Calculated properties

HfNbSi4 (Amm2) was studied in DFT (r2SCAN), where its volume equals 15.6 Å³/atom.
Within PBE force theorem, Monte Carlo, β-sodium ferrite (transition: Néel) is found to have a Néel temperature by the force theorem of 1536 K. In experiments on it, the Néel temperature is 723 K (β, orthorhombic).
TlMoF4 (I41md) was studied in r²SCAN+U, where its magnetic moment equals 0.00 μB/atom.
Within r²SCAN+rVV10, NOI (C2/m) is found to have a volume of 23.0 Å³/atom.
Within DFT (r2SCAN), NaSi2As2 (C2/m) is found to have a density of 3.24 g/cm³ and a cohesive energy of 3.53 eV/atom.
rhombohedral BiFeO3 (R3c) (transition: Néel) was studied in r²SCAN linear response, Monte Carlo, where its Néel temperature by linear response equals 653 K. As measured, it has a Néel temperature of 370 °C (rhombohedrally distorted perovskite).
Within DFT (PBE), lithium iron arsenide (P4/nmm) is found to have a formation energy of -0.47 eV/atom.
Within r²SCAN+rVV10, Cs2Nb3Tc3Se6 (P-6) is found to have a density of 6.07 g/cm³ and a cohesive energy of 5.11 eV/atom.
NiCrF6 (P-31c) was studied in r²SCAN+U, where its formation energy equals -2.51 eV/atom.
Within r²SCAN+rVV10, HfSiCl (P4/nmm) is found to have a calculated band gap of 0.00 eV.
LuBeSn (P63/mmc) was studied in DFT (r2SCAN), where its bulk modulus equals 83 GPa.
Within hybrid DFT (HSE06), AcNbO4 (Cmc21) is found to have a formation energy of -3.24 eV/atom.
Be3Al2Si5C8 (P3m1) was studied in DFT (r2SCAN), where its density equals 3.04 g/cm³, its energy above competing phases equals 55 meV/atom and its cohesive energy equals 5.94 eV/atom.
AlHS2 (Cmc21) was studied in r²SCAN+rVV10, where its volume equals 17.3 Å³/atom.
Within at 2090 nm, r²SCAN carried to HSE06's gap by Miller's rule, LiGaS2 (Pna21) (wavelength: 2090) is found to have a largest phase-matched effective d at 2090 nm of 3.81 pm/V, a phase-matched d²/n³ at 2090 nm of 1.608 pm²/V², a powder's d at 2090 nm of 3.93 pm/V and a largest d for like polarisations at 2090 nm of 7.71 pm/V.
sodium borofluoride (P21/m) was studied in DFT (r2SCAN), where its volume equals 11.5 Å³/atom. In the lab, NaBF4 (Cmcm) shows a volume of 12.11 Å³/atom (diffraction).
AcAgO2 (R-3m) was studied in r²SCANh, where its calculated band gap equals 3.70 eV.
Within DFT (r2SCAN), manganese perrhenate (P-3m1) is found to have a volume of 16.8 Å³/atom.
Within HSEsol, Ac3SbSe3 (R3c) is found to have a formation energy of -2.08 eV/atom.
Ag2ZrIn (Fm-3m) was studied in DFT (r2SCAN), where its volume equals 19.3 Å³/atom.
Within DFT (r2SCAN), Ca2BN2(N3) (P4/mmm) is found to have a calculated band gap of 2.18 eV.
Sc3Ni2Cu5Zn4 (R-3m) was studied in DFT (r2SCAN), where its shear modulus equals 39 GPa and its Young's modulus equals 106 GPa.
Within DFT (r2SCAN), CdSc(CO3)2 (R-3) is found to have a formation energy of -1.87 eV/atom.
MgMn6Ga4Sn2 (P6/mmm) was studied in DFT (r2SCAN), where its formation energy equals -0.14 eV/atom.